{"formula": "Ca2HFBrCl", "sg": "I212121", "xc": "rVV10", "volume [Å³ per atom]": 18.7}
{"formula": "tetragonal LaMoN2 (lanthanum molybdenum nitride)", "sg": "P4/mmm, tetragonal", "xc": "PET-OMAD-S (machine-learned potential)", "volume [Å³ per atom]": 14.2}
{"formula": "orthorhombic La2AsTe", "sg": "Pmmn, orthorhombic", "xc": "GGA-PBEsol", "volume [Å³ per atom]": 30.6}
{"formula": "monoclinic TiWO3 (titanium tungsten oxide)", "sg": "C2/m, monoclinic", "xc": "r²SCAN", "volume [Å³ per atom]": 10.6}
{"formula": "cubic ZnAl2Se4 (zinc aluminum selenide)", "sg": "Fd-3m, cubic", "experimental value": "ZnAl2Se4 (I-4): volume 23.58 Å³/atom (diffraction)", "xc": "GAM", "volume [Å³ per atom]": 22.5}
{"formula": "monoclinic Ge2STe", "sg": "P21/m, monoclinic", "xc": "GGA-PBEsol", "volume [Å³ per atom]": 22.7}
{"formula": "orthorhombic Ta-W-Mo compound TaW3Mo", "sg": "Fmm2, orthorhombic", "xc": "PET-MAD-S 1.6 (machine-learned potential)", "volume [Å³ per atom]": 16.3}
{"formula": "rhombohedral Np-Rh compound NpRh3", "sg": "R-3m, rhombohedral", "experimental value": "NpRh3 (Pm-3m): volume 16.41 Å³/atom (diffraction)", "xc": "GGA-PBEsol", "volume [Å³ per atom]": 15.5}